DFT results

- tetragonal Bi4Cu2Co2Hf3 (P-4m2, #115): r2SCAN bulk modulus K 103 GPa
- Cs2CdSnSe4 (C2/c): r2SCAN+rVV10 bulk modulus K 22 GPa
- cubic HfCs4Se4 (P-43n, #218): r2SCAN+rVV10 bulk modulus K 18 GPa
- BSF (P63mc): r2SCAN+rVV10 bulk modulus K 44 GPa
- Cs15RbSn8Br12Cl36 (Pmm2): r2SCAN bulk modulus K 12 GPa
- triclinic CuLi6B4O10 (P-1, #2): r2SCAN+U bulk modulus K 68 GPa
- tetragonal GaCaN (P4/nmm, #129): r2SCAN bulk modulus K 84 GPa
- Ru2IrZnSi2 (P-3m1): r2SCAN bulk modulus K 268 GPa
- cubic Al5Co4Fe4Si3 (P-43m, #215): r2SCAN bulk modulus K 229 GPa
- tetragonal CuSr3O4F (P4/mbm, #127): r2SCAN+U bulk modulus K 99 GPa
- α-GeTe: r2SCAN+rVV10 bulk modulus K 37 GPa; vs observed: bulk modulus = 49.9 GPa
- cubic SnCdCu4 (F-43m, #216): r2SCAN bulk modulus K 119 GPa
- cubic NiCo3Fe4 (Im-3m, #229): r2SCAN bulk modulus K 197 GPa
- monoclinic Mg2NO6H3 (P21, #4): r2SCAN+rVV10 bulk modulus K 43 GPa
- rhombohedral Ni2Sr3O6 (R-3c, #167): r2SCAN+U bulk modulus K 128 GPa
- triclinic Sn7Te2Cl10 (P1, #1): r2SCAN+rVV10 bulk modulus K 17 GPa
- Zr3Zn4Al5 (Pmmm): r2SCAN bulk modulus K 111 GPa
- hexagonal CdBaOS (P63mc, #186): r2SCAN bulk modulus K 56 GPa
- tetragonal ordered Hg0.5Cd0.5S (P-4m2, #115): r2SCAN+rVV10 bulk modulus K 62 GPa
- Ti2CuSn4 (P4/mbm): r2SCAN bulk modulus K 70 GPa
- orthorhombic SnGa2Tc (Cmce, #64): r2SCAN+rVV10 bulk modulus K 95 GPa
- GaAl2C (P3m1): r2SCAN bulk modulus K 115 GPa
- L21 AlTaCo2: r2SCAN bulk modulus K 215 GPa
- triclinic ScCm7Mo6O30 (P1, #1): r2SCAN+U bulk modulus K 96 GPa
- orthorhombic RaSiO3 (Pnma, #62): r2SCAN bulk modulus K 54 GPa
- hexagonal MgKPO4 (P63, #173): PBEsol bulk modulus K 39 GPa
- tetragonal Co2Fe (I4/mmm, #139): r2SCAN bulk modulus K 200 GPa
- orthorhombic AlCrVB2 (Cmcm, #63): PBEsol bulk modulus K 224 GPa
- clinocervantite (SbO2): r2SCAN+rVV10 bulk modulus K 109 GPa; vs observed: bulk modulus = 105 GPa (powder, 296 K, synchrotron XRD in a diamond anvil cell)
- orthorhombic SnCdAg4 (Amm2, #38): r2SCAN bulk modulus K 85 GPa
- tetragonal BiGa (P4/nmm, #129): r2SCAN+rVV10 bulk modulus K 32 GPa
- tetragonal Al2InSb3 (P-4m2, #115): r2SCAN+rVV10 bulk modulus K 54 GPa